DFT results

As measured, Y2Si2O7 (C2/m) has a density of 4.05 g/cm³ (keiviite, monoclinic, thortveitite group). At the r²SCAN level, beta-Y₂Si₂O₇ [C2/m, no. 12] shows a theoretical density of 4.00 g cm⁻³, an E_compound − E_competing phases of -23 meV/atom and a cohesive energy of 6.89 eV atom⁻¹. According to r2SCAN+U, FeVMoO₇ [P1̄, no. 2] has a theoretical density of 3.63 g cm⁻³ and an E_compound − E_competing phases of 7 meV/atom. At the r2SCAN, from the Fermi surface level, Y₂Cu₂Sn [Cmmm, no. 65] shows an average Drude plasma frequency of 4.17 eV. According to r²SCAN, Ce₂ZnBi₄ [P4̄m2, no. 115] has an atomic volume of 30.1 A^3/atom. At the r²SCAN level, ZnH₃CPO₄ [R3̄, no. 148] shows an incompressibility of 33 GPa. In experiments on BN (F-43m), the highest zone-centre phonon is 1055 cm⁻¹ (zinc blende, UV Raman). At the r²SCAN level, c-BN (remark: without LO-TO splitting) shows a highest Γ-point phonon frequency of 1041 cm^-1. At the r2SCAN+rVV10 level, LiAlSe₂ [I4̄2d, no. 122] shows a theoretical density of 3.48 g cm⁻³, an E_compound − E_competing phases of -92 meV/atom and a cohesive energy of 3.94 eV atom⁻¹. At the r²SCAN level, LiNbN2 [Pnma] shows a calculated smallest valence-to-conduction band separation at the same k-point of 1.65 eV. According to DD-RSH-CAM with spin-orbit coupling, frankdicksonite (BaF₂) has a calculated Eg^dir − Eg (DD-RSH-CAM) of 0.10 eV. At the r2SCAN, from the Fermi surface level, A15 Mo₃Ga shows an average Drude plasma frequency of 4.33 eV. According to r2SCAN+rVV10, with independent particles, Bi₃Te₂S [P3̄m1, no. 164] has a film extinction coefficient at 193 nm of 1.31 and a film n at 193 nm of 1.14. At the r2SCAN+U level, Mg3WO6 [R-3] shows a calculated smallest valence-to-conduction band separation at the same k-point of 3.96 eV. According to r²SCAN, Y2Ir9B6 [P6/mmm] has a modulus of rigidity (G) of 139 GPa and a Young's modulus of elasticity of 352 GPa. According to r²SCAN, the (041) surface plane of W₂SiB₂ [Cmmm, no. 65] has a work function φ of 4.62 eV. At the r²SCAN level, HfZr₅N₄ [C2/m, no. 12] shows a phonon-limited resistivity at room temperature along the most conductive direction (r2SCAN) of 33.05 μΩ·cm, a maximum-to-minimum directional resistivity ratio from the r²SCAN functional of 3.19, a phonon contribution to the resistivity at 77 K (Ziman formula, r2SCAN meta-GGA) of 6.38 μΩ·cm, a r2SCAN relative temperature coefficient of the electron-phonon resistivity, d(ln ρ)/dT, at room temperature of 0.408 % per K, a Drude relaxation time at room temperature (r2SCAN) of 7.7 fs and an intraband plasma energy at the r2SCAN level of 3.43 eV. According to r2SCAN+U, Na₂CuFeO₄ [P2/m, no. 10] has an atomic volume of 10.8 A^3/atom. At the HSE06 level, Ge5Te6 [C2/m] shows a calculated smallest valence-to-conduction band separation at the same k-point of 0.68 eV. When TaS2 (Fmm2) is measured, the volume is 35.06 Å³/atom (diffraction). According to r2SCAN+rVV10, 3R-TaS₂ has an atomic volume of 19.6 A^3/atom. At the r²SCAN level, the (111) surface plane of GdAg₄Cd [F4̄3m, no. 216] shows a surface energy per unit area of 1.04 J/m2. According to r²SCAN, the (102) surface plane of LaRhIn₅ [P4/mmm, no. 123] has a work function φ of 3.88 eV. According to r²SCAN, benitoite-type BaSi₄O₉ has a LTC in the direction of easiest heat flow at room temperature from the phonon Boltzmann equation at the r2SCAN level of 8.90 W m⁻¹ K⁻¹. At the HSE06 level, CoPd2F9 [P-3] shows a calculated band gap of 1.80 eV. At the r²SCAN level, MgAuO₂ [Cmmm, no. 65] shows a formation enthalpy of -1.51 eV atom⁻¹. According to r2SCAN+rVV10, Sb₃Te₂ [R3̄m, no. 166] has a formation enthalpy of 0.01 eV atom⁻¹.